Q: What does BEEF-vdW give for Ag1 Au1 Pt6 Zn4 (space group #139) (remark: doubtful: it includes the strain energy of another functional's geometry)?
A: The E_f is -0.35 eV per atom.

Q: What does OFR2 give for rocksalt ScN ((110) plane strained biaxially by -0.75%)?
A: The volume per atom is 11.2 Å³/atom.
Experimentally, unstrained ScN (Fm-3m) has a volume of 10.94 Å³/atom (diffraction).

Task: estimate the r2SCAN meta-GGA result for Mg2ZrSnN4 (space group P2/m).
Answer: average Sn-site bond length (6 nearest neighbors) 2.226 Å

Task: estimate the DFT-LDA result for Au1 Pt1 S2 (space group #10).
Answer: near-Fermi-level density of states (DOS, window half-width ≈ 0.2 eV) 0.219 states/eV per atom

Task: estimate the DFT-LDA result for CuCo2Sn2 (space group Pmma) (+1.6% biaxial strain in the (100) plane).
Answer: near-Fermi-level density of states (DOS, window half-width ≈ 0.2 eV) 0.797 states/eV per atom, spin polarization around the Fermi energy -11.37 % and maximum atom-resolved spin moment 0.169 μ_B

Task: estimate the TASK result for C14H8N2 (space group #4) (pressurized to 1.5 GPa) (remark: doubtful: this method may have relaxed the cell to another structure than the given one).
Answer: hole eff. mass (directional harmonic avg.) 2.151 m_e

Q: What does PBEsol+DMFT give for Ge4 Nb1 Ti2 Zr3 (space group #38)?
A: The theoretical band-gap energy is 0.00 eV.

Task: estimate the DD-r²SCANH result for C6H10O3 (space group #145) (pressurized to 8 GPa).
Answer: theoretical band-gap energy 8.10 eV

Task: estimate the DFT (PBEsol) result for Ag5 Eu4 Sr1 (space group #123).
Answer: bulk modulus K 42 GPa

Task: estimate the TPSS result for Au2 Pd6 Re1 (space group #12).
Answer: near-Fermi-level density of states (DOS, window half-width ≈ 0.2 eV) 1.157 states/eV per atom

Task: estimate the r2SCAN meta-GGA result for Hf1 Si8 Ti2 Zr1 (space group #6) ((100) plane strained biaxially by +0.8%).
Answer: near-Fermi-level density of states (DOS, window half-width ≈ 0.4 eV) 0.265 states/eV per atom, strain-induced change in total energy 1.520 meV atom⁻¹ and avg. in-plane stress (+ = tension) 2.092 GPa

Task: estimate the HSE06 hybrid DFT result for Ba2 Ga1 Zn1 (space group #44).
Answer: theoretical band-gap energy 0.00 eV

Q: What does rVV10 give for As1 Br1 C1 (space group #160)?
A: The hole eff. mass (directional harmonic avg.) is 0.905 m_e, the elastic stiffness constant C11 is 13.78 GPa, the elastic stiffness constant C12 is 8.15 GPa, the elastic stiffness constant C13 is 0.77 GPa and the elastic stiffness constant C33 is 41.76 GPa.

Q: What does PET-OMat-S (machine-learned potential) give for Rh1 Ru1 Ti1 Tl1 (space group #216)?
A: The bulk modulus K is 177 GPa.

Task: estimate the PBEsol+SOC result for Co5 Ni1 (space group #65) (uniaxial strain ∥ [100]: +1.6%).
Answer: net magnetic moment μ 1.47 Bohr magnetons per atom

Task: estimate the HSE06 hybrid DFT result for O5 Sc2 Sr2 (space group #123) (remark: doubtful).
Answer: hole eff. mass (directional harmonic avg.) 1.122 m_e

Task: estimate the r²SCAN+D3(BJ) result for C10H6Cl2N2O4 (space group #2) ((001) plane strained biaxially by +2%).
Answer: volume per atom 11.8 Å³/atom
When unstrained C10H6Cl2N2O4 (P-1) is measured, the volume is 12.06 Å³/atom (200 K, diffraction).

Task: estimate the DFT (PBEsol) result for Hf3 In2 Ta3 (space group #107) (remark: without LO-TO splitting).
Answer: highest-frequency Γ mode without LO–TO splitting 175 cm⁻¹

Q: What does SG4 give for Al1 Pd2 Y3 (space group #123)?
A: The volume per atom is 21.6 Å³/atom.

Q: What does r2SCAN meta-GGA give for hexagonal WC (uniaxial strain ∥ [1-100]: -1.2%)?
A: The mean strain normal to the load axis is 0.271 %.

Q: What does r2SCAN meta-GGA give for Ta2W3C2N3 (space group Amm2) (-4.5% biaxial strain in the (010) plane)?
A: The lattice parameter a is 2.724 Å, the b is 3.015 Å, the length of lattice vector c is 24.20 Å, the mass density is 16.36 g/cm3, the mean nearest-neighbor separation is 2.130 Å and the d_min(N–first shell) is 2.113 Å.

Q: What does PBEsol+D3 give for In (space group I4/mmm) (+3% uniaxial strain along [001], other dimensions held) (remark: doubtful: the k-mesh, or the interpolation on it, may be too coarse)?
A: The strain-induced change in total energy is 3.639 meV atom⁻¹ and the tension-positive uniaxial stress is 1.957 GPa.

Task: estimate the HSE06 hybrid DFT result for In1 Pd1 Sr1 (space group #189) (remark: without LO-TO splitting).
Answer: highest-frequency Γ mode without LO–TO splitting 142 cm⁻¹

Q: What does rev-vdW-DF2 give for C2HgN2S2 (space group C2/m)?
A: The E_f is 0.25 eV per atom.
Measurements on C2HgN2S2 (C2/m) find a formation enthalpy of 200.8 kJ/mol (298.15 K).

Q: What does HSE06 hybrid DFT give for O4 Pb2 Sn1 (space group #139) (pressurized to 3 GPa)?
A: The optical reflectance for 589 nm light is 17.13 %, the 589 nm refractive index is 2.412, the optical constant k at λ = 589 nm is 0.000, the 193 nm refractive index is 2.540 and the optical constant k at λ = 193 nm is 1.521.
Experiment gives O4 Pb2 Sn1 (lead-tin yellow type I, P42/mbc) at ambient pressure a refractive index of 2.29 (at 589 nm).

Q: What does DFT (PBEsol) give for Co1 Fe1 Ni3 (space group #160) (pressurized to 16 GPa)?
A: The near-Fermi-level density of states (DOS, window half-width ≈ 0.2 eV) is 1.029 states/eV per atom, the spin polarization around the Fermi energy is -56.61 % and the maximum atom-resolved spin moment is 2.197 μ_B.

Q: What does r2SCAN meta-GGA give for La2 Mg1 (space group #139) (pressurized to 6 GPa)?
A: The lattice parameter a is 3.836 Å, the length of lattice vector c is 11.46 Å, the mass density is 5.948 g/cm3, the mean nearest-neighbor separation is 3.269 Å, the d_min(Mg–first shell) is 3.269 Å and the longest Mg bond length in the first coordination shell is 3.269 Å.

Q: What does rev-vdW-DF2 give for Hf3 Te8 Ti1 (space group #12)?
A: The volume per atom is 29.0 Å³/atom.

Q: What does HSE06 hybrid DFT give for Co1 Mo7 (space group #229)?
A: The volume per atom is 15.1 Å³/atom.

Task: estimate the HSE06 hybrid DFT result for Mn3 Pb3 Se5 Te1 (space group #156).
Answer: net magnetic moment μ 1.25 Bohr magnetons per atom

Task: estimate the Tersoff (force field) result for C1 Si5 (space group #10) ((001) plane strained biaxially by -0.75%).
Answer: strain-induced change in total energy 1.635 meV atom⁻¹ and avg. in-plane stress (+ = tension) -2.156 GPa

Task: estimate the HSE06 hybrid DFT result for Br1 Cl3 Ga1 Li1 (space group #1).
Answer: theoretical band-gap energy 5.74 eV